Calculated properties

As measured, Fe (Im-3m) has a saturation moment per atom of 2.22 μB (from saturation magnetisation). We ran PBEsol on bcc Fe (Im-3m, #229) and found that its magnetization M is 2.10 μB/atom. We ran r2SCAN on Fe2PtPd (Cmmm, #65) and found that its magnetization M is 1.73 μB/atom. In experiments on NaCrSe2 (R-3m), the saturation moment per atom is 0.75 μB (single crystal, in a saturating field, 2 K, SQUID magnetometry). When NaCrSe2 (R-3m, #166) is calculated with PBEsol, the magnetization M is 0.75 μB/atom. When a sheet of VZrSe4 (+1.2% biaxial strain in its plane) is calculated with revPBE, the magnetization M is 0.19 μB/atom. When low-temperature 4H-SrMnO3 (+1.5% biaxial strain in the (001) plane) is calculated with PBE (remark: not the ground state), the magnetization M is 0.60 μB/atom. When TiTa2NbCo8 (R3m, #160) is calculated with LDA, the magnetization M is 0.00 μB/atom. When ScCrH2 (Pmmm, #47) (on the lattice of ScVH2) is calculated with LDA, the magnetization M is 0.51 μB/atom. We ran PBE on a sheet of CoCl2 (+0.75% uniaxial strain along a shortest lattice vector) and found that its magnetization M is 1.00 μB/atom. When Mn2PCl (P3m1) (spins ferromagnetic) is calculated with LDA, the magnetization M is 1.46 μB/atom. When Tb2BiO2 (I4/mmm) (-3% biaxial strain in the (100) plane) is calculated with WC, the magnetization M is 2.39 μB/atom. We ran PBE on NiCu (Pm-3m, #221) and found that its magnetization M is 0.09 μB/atom. We ran LDA on NiPd (R-3m) (remark: doubtful) and found that its magnetization M is 0.52 μB/atom.